Formula, Space group, Case, Functional, Remark, Result, measured
Ge2SiN4, P21/m, -, MACE-MPA-0 (machine-learned potential), -, formation energy per atom -0.5 eV per atom, -
wurtzite InN, P63mc, "(11-20) surface, 3.5 Å film", DFT (PBEsol), -, calculated energy gap 1.1 eV, "bulk InN (P63mc): band gap = 0.7 eV (300 K, direct)"
ScZrTiTaO8, I-4, -, DFT (PBE), doubtful, average electron effective mass 1.40 m₀, -
AlCu, P4/mmm, -, DFT (PBEsol), -, lattice parameter a 2.823 Å; c-axis length 10.31 Å; ρ 5.487 g cm⁻³; mean nearest-neighbour distance 2.559 Å; minimum interatomic distance 2.476 Å, AlCu (body-centered orthorhombic): density = 5.13 g/cm³
ordered Ga0.5Al0.5N, P3m1, -, HSE06@PBE, -, calculated largest eigenvalue gap in the neighborhood of the Fermi level 3.990 eV; calculated E_LUMO − E_HOMO 3.990 eV, -
AlGa3N4, Cm, -, DFT (PBE), -, lattice parameter a 11.77 Å; unit-cell parameter b 3.196 Å; c-axis length 5.533 Å; ρ 5.280 g cm⁻³; mean nearest-neighbour distance 1.937 Å; β angle of the conventional unit cell 118.0 degrees, -
B2AlP2As(11-20) surface, P3m1, d_slab = 3.5 Å, DFT (PBE), -, calculated minimum direct energy gap 1.440 eV, -
ordered Mg0.5Zn0.5O(100) surface, C2/m, d_slab = 19.3 Å, DFT (PBE), -, electron affinity (EA) 3.0 eV, -
Ag, R-3m, -, DFT (PBEsol), -, mean atomic volume 17 Å3/atom, Ag (Fm-3m): volume = 17.06 Å³/atom (diffraction)
SiC(11-20) surface, R-3m, d_slab = 4.6 Å, PET-OMat-S (machine-learned potential), -, surface energy 2.4 J/m^2, SiC (phase not stated): mean surface energy = 2.8 J/m² (ceramic)
PNbS4, I-4, "point defect W_Nb, 1-in-8 replacement", DFT (PBEsol), -, lattice parameter a 5.611 Å; c-axis length 9.343 Å; ⟨d⟩ from the doped site to its 4 NNs 2.235 Å; change in average atomic volume 0.308 %, -
NbVO5(010) surface, Cm, d_slab = 7.4 Å, DFT (LDA), doubtful: it includes the strain energy of another functional's geometry, surface energy 0.7 J/m^2, -
Ga5AlN6, P3m1, "point defect Pb_Ga (site 5 of 5), 1-in-20 replacement", DFT (r2SCAN), -, energy of substitution 4.9 eV, -
BeOs2Si, -, "(110) thin film, thickness ≈ 8 Å, indices referred to the ordered cell, Ge substituted for the outermost Be", DFT (PBEsol), -, electronic DOS in a window of about ±0.2 eV centered on the Fermi energy 0.562 states/eV per atom, -
CdTe(110) surface, -, d_slab = 13.8 Å, DFT (r2SCAN), doubtful: it includes the strain energy of another functional's geometry, surface energy 0.3 J/m^2, -
Cs2RbTaO8, I-42m, -, MACE-MPA-0 (machine-learned potential), -, formation energy per atom -1.6 eV per atom, -
ordered HfTe1.5S1.5, -, "2D sheet, +1% in-plane biaxial strain", DFT (PBEsol), -, work function 4.8 eV, -
InGa2AsSb2(11-20) surface, P3m1, d_slab = 8.8 Å, DFT (r2SCAN), doubtful: it includes the strain energy of another functional's geometry, surface energy 0.4 J/m^2, -
Ta2NbGe6, C222, "point defect Ti_Ta, 1-in-8 replacement", DFT (LDA), doubtful: it includes the strain energy of another functional's geometry, energy of substitution -0.7 eV, -
trigonal Se, P3221, "neutral point defect Li_i, 27-atom supercell, referenced to the pure elements", PBE+D4, -, E_f -0.4 eV, -
HfNbS4, P2/m, -, PBE+D3(BJ), without LO-TO splitting, highest-frequency Γ mode without LO–TO splitting 363 cm-1, -
B4PN3, P-43m, -, PW91, -, hole effective mass (harmonic mean over directions) 0.430 m₀, -
Ru2Al3, -, "(001) thin film, roughly 14 Å in thickness, outermost Al sites occupied by Co", DFT (PBE), -, electronic DOS in a window of about ±0.2 eV centered on the Fermi energy 0.750 states/eV per atom; spin polarisation in the vicinity of the Fermi level -37.49 %; maximum site-projected spin moment 1.854 μ_B, -
MgCdZnO3, P3m1, -, DFT (PBEsol), -, average electron effective mass 0.13 m₀, -
Ti2HfCN2, P3m1, "Nb substituting for Hf, 1 in 4", vdW-DF2, -, electronic DOS in a window of about ±0.4 eV centered on the Fermi energy 0.392 states/eV per atom, -
GeO2, Pa-3, "(001) surface, 4.8 Å film", DFT (LDA), doubtful: it includes the strain energy of another functional's geometry, surface energy 1.8 J/m^2, -
GaAlO3, R3c, "(11-20) surface, 4.9 Å film", DFT (PBE), doubtful: it includes the strain energy of another functional's geometry, surface energy 1.7 J/m^2, -
Pb2SnSSe2(11-20) surface, P3m1, d_slab = 8.6 Å, DFT (PBE), -, mean nearest-neighbour distance 2.773 Å; film thickness t from the outermost nuclear positions 6.583 Å; minimum interatomic distance 2.632 Å, -
Ca2PbO4, Pbam, "(010) surface, 14.6 Å film", DFT (PBEsol), -, surface energy 1.1 J/m^2, -
ordered W0.5Mo0.5Se1.5Te0.5, P3m1, "point defect Ta_W, 1-in-4 replacement", hybrid DFT (HSE06), -, calculated largest eigenvalue gap in the neighborhood of the Fermi level 0.587 eV; calculated E_LUMO − E_HOMO 0.000 eV, -
BaSb2O6(11-20) surface, P-31m, d_slab = 10.8 Å, PBE0@PBE, -, VBM depth below vacuum 8.7 eV, -
rock-salt TaC, Fm-3m, "(001) surface, 8.9 Å film", MS2, -, work function 3.5 eV, "work function = 4.3 eV ((001) face, experiment quoted from Aizawa)"